Computed values

PBEsol run on erbium oxyfluoride (ErOF) [R-3m, rhombohedral] finished: highest spin magnetic moment among all atomic sites = 2.874 μB
PBEsol+SOC run on plutonium trichloride (PuCl3) [P63/m, hexagonal], +1.5% isotropic strain within the (0001) plane finished: highest spin magnetic moment among all atomic sites = 4.646 μB, largest magnitude of the atomic orbital moment μL = 3.424 μB
LDA+U run on La2Mn2O3Te2 [I4/mmm, tetragonal], -2.4% isotropic strain within the (100) plane finished: highest spin magnetic moment among all atomic sites = 4.439 μB
HISS run on CaMn2Bi2 [P-3m1] (remark: not the ground state) finished: highest spin magnetic moment among all atomic sites = 4.781 μB; vs measured: ordered moment 3.85 μB (trigonal CaAl2Si2-type, for Mn, neutron diffraction)
LDA run on LiFeCl4 [Cmmm, orthorhombic] finished: highest spin magnetic moment among all atomic sites = 3.639 μB
HSE06 run on molybdenum trifluoride (MoF3) [R-3c, rhombohedral] (remark: not the ground state) finished: highest spin magnetic moment among all atomic sites = 2.030 μB; vs measured: ordered moment 3 μB (distorted ReO3 type, for Mo)
MVS run on TiAgF6 [P-1] finished: highest spin magnetic moment among all atomic sites = 0.671 μB
HSE06 run on CaMnF6 [R-3, rhombohedral], uniaxially strained by -1.5% along [0001] finished: highest spin magnetic moment among all atomic sites = 2.644 μB, strain energy per atom = 0.318 meV atom⁻¹, uniaxial normal stress (compression negative) = -0.433 GPa
r2SCAN run on orthorhombic copper germanate [Pmma, orthorhombic], uniaxially strained by -1% along [010] (remark: not the ground state) finished: highest spin magnetic moment among all atomic sites = 0.687 μB
HSE06 run on CaReF6 [R-3], -1% biaxial strain in the (11-20) plane finished: highest spin magnetic moment among all atomic sites = 1.805 μB, strain energy per atom = 0.423 meV atom⁻¹, mean biaxial stress (tension positive) = -0.566 GPa
MS-B86bl run on MgLu2CoO6 [R-3, rhombohedral] finished: highest spin magnetic moment among all atomic sites = 0.838 μB
PBEsol+SOC run on Li2CrOBr5 [Cm] finished: highest spin magnetic moment among all atomic sites = 1.024 μB, largest magnitude of the atomic orbital moment μL = 0.017 μB
r2SCAN+SOC run on Fe2BiSbO8 [Immm, orthorhombic], uniaxially strained by +2.4% along [100] finished: highest spin magnetic moment among all atomic sites = 4.121 μB, largest magnitude of the atomic orbital moment μL = 0.014 μB
r2SCAN run on VGeO4 [I-4], -2% uniaxial strain along [001] finished: highest spin magnetic moment among all atomic sites = 0.797 μB, strain energy per atom = 0.922 meV atom⁻¹, uniaxial normal stress (compression negative) = -0.804 GPa
r2SCAN run on Mn2SnSe4 [Cmmm, orthorhombic] finished: highest spin magnetic moment among all atomic sites = 4.462 μB
PBEsol+U run on La2FeAlO6 [I4/m], -1.5% biaxial strain in the (001) plane (remark: not the ground state) finished: highest spin magnetic moment among all atomic sites = 4.258 μB